Nd2Ni5B4 (C2/m): theory against experiment

Volume. Calculations give 12.32 Å³/atom with r²SCAN and 12.47 Å³/atom with GGA-PBE. Measurements give 12.45 Å³/atom (diffraction).